We ran r²SCAN on TaNb2Be9 (space group R-3m) and found that its mean energy of a set of vacancies is 1.98 eV.

When ZrCs₂Te₃O₁₂ (space group R3̄m) is calculated with r2SCAN+rVV10, the net moment is 0.00 μB per atom.

We ran r²SCAN on Rb₂MgMoO₁₀P₂ (space group P1) and found that its energy of formation is -2.50 eV per atom.

When Sc10Ge3Sb3 (space group P-62m) is calculated with r²SCAN, the bulk modulus is 85 GPa.

When dicalcium stannate (space group Pbam) is calculated with PBEsol, the energy of formation is -2.58 eV per atom.

We ran HSE06 on ZnAsS₃ (space group C2/m) and found that its theoretical band gap is 2.62 eV.

When Ga3AlP4 (space group I-42m) (face: (1 0 2)) is calculated with a search for surface states (r2SCAN), the theoretical part of the gap that surface states fill is 0.50 eV, the theoretical reach of filled surface states into the gap is 0.00 eV and the theoretical reach of empty surface states into the gap is 0.50 eV.

When V₂TaTe₆ (space group C2/m) is calculated with r2SCAN+rVV10, the elongation of the equilibrium shape is 1.07, the flatness of the equilibrium shape is 2.34, the share of the equilibrium shape on its main form of face is 50 %, the mean surface energy of the equilibrium shape is 0.39 J/m², the formation energy of a 5 nm particle is -0.352 eV per atom and the sphericity of the equilibrium shape is 0.80.

When Y₆C₂N (space group C2/m) is calculated with LDA, the shear modulus is 28 GPa and the Young's modulus is 75 GPa.

We ran HSE06+D3 on HgLi₂SiTe₄ (space group I4̄2m) and found that its net moment is 0.00 μB per atom.

When stillwellite-type LBGO (space group P3₁) is calculated with an optimally tuned hybrid (PBE-based), the tuned share of exact exchange at short range is 28.6 % and the spread of the Wannier function that it's tuned on is 1.07 Å².

When a fluorine interstitial defect (Fᵢ) in Hf₇SiO₁₆ (space group P1) is calculated with the study of a defect (r2SCAN, against HSE06's band edges), the defect's formation energy in mid-gap, under the growth that favours it is 0.41 eV and the interstitial's formation energy in mid-gap, from its element is -2.38 eV.

When SbAsSe₃ (space group P2₁/c) is calculated with r2SCAN+rVV10, the bulk modulus is 20 GPa.

In the lab, ThN (Fm-3m) shows a density of 11.9 g/cm³. We ran PBEsol on rocksalt thorium nitride and found that its density is 12.15 g/cm³, its energy above competing phases is -124 meV/atom and its states at Fermi level is 0.51 per eV per atom.

We ran HSEsol on Cu8Be15PdGa8Te32 (space group P-4) and found that its volume is 24.5 Å³ per atom.

We ran r2SCAN+rVV10 on PdZr₂(211) (space group I4/mcm) and found that its surface energy is 1.94 J/m².

When Y₂CS (space group R3̄m) (start: HSE06) is calculated with GW (G₀W₀@HSE06), the theoretical band gap is 0.64 eV.

We ran band alignment in G0W0 (on r2SCAN's bands) on BeLiBO₃(001) (space group P1̄) and found that its ionisation energy by G0W0 is 8.96 eV and its electron affinity by G0W0 at the most stable face is -0.95 eV.

When the (111) surface of Pt3TlAs (space group P4/nmm) is calculated with r2SCAN+rVV10, the surface energy is 0.79 J/m².

When Ga₄Ti₃Hf₂(100) (space group P2₁/c) is calculated with r²SCAN, the surface energy is 1.99 J/m².

When ScInS3 (space group Cmc21) is calculated with r²SCAN, the density is 3.53 g/cm³, the energy above competing phases is 45 meV/atom and the cohesive energy is 4.49 eV/atom.

As measured, GaMnNd2O6 (alloy, Pnma) has a saturation moment per atom of 0.608 μB (5 K, magnetometry in a 5 T field). We ran HSE06 on GaMnNd₂O₆ (space group P2₁/c) (remark: 4f moments left out; the magnetic order is undecided) and found that its net moment is 0.40 μB per atom.

We ran r2SCAN+rVV10 on Cd₄SiSe₆(001) (space group Cc) (remark: may be polar) and found that its surface energy is 0.49 J/m².

When a (100) slab of potassium trithioantimonate(III) (space group P2₁3) is calculated with r2SCAN+rVV10 (remark: about 0.7 eV more on a face of like energy), the semilocal electron affinity is 1.34 eV and the semilocal ionisation energy is 4.35 eV.

In experiments on SnSe (Pnma), the shear modulus is 9.7 GPa (ultrasonic pulse echo). In experiments on SnSe (α, Pnma), the Young's modulus is 39 GPa. We ran r2SCAN+rVV10 on rocksalt tin(II) selenide and found that its shear modulus is 33 GPa and its Young's modulus is 83 GPa.

We ran r²SCAN on In₂AgSbTe₂ (space group I4̄m2) and found that its net moment is 0.00 μB per atom.

When rhombohedral β-copper thiocyanate is calculated with r²SCAN (remark: no self-trapped carrier was found), the hole self-trapping energy is 0.00 eV.

When TiSrGeO₅ (space group P2₁/c) is calculated with HSE06, the theoretical least direct gap is 4.87 eV, the density is 4.66 g/cm³ and the energy above competing phases is -22 meV/atom.

We ran HSE06 on Al₁₅YAs₁₆S₄₈ (space group Cm) and found that its theoretical band gap with spin-orbit coupling is 1.80 eV.

When HgGd₂ (space group I4/mmm) is calculated with r2SCAN+rVV10, the volume is 28.0 Å³ per atom.

When Cd31FeO16Te16 (space group C2) is calculated with HSE06, the theoretical band gap is 0.41 eV.

When a neutral missing silver atom (V_{Ag}) in AgYTe₂ (space group P4̄2₁m) is calculated with r2SCAN+rVV10, the change of the net moment by a vacancy is 0.00 μB.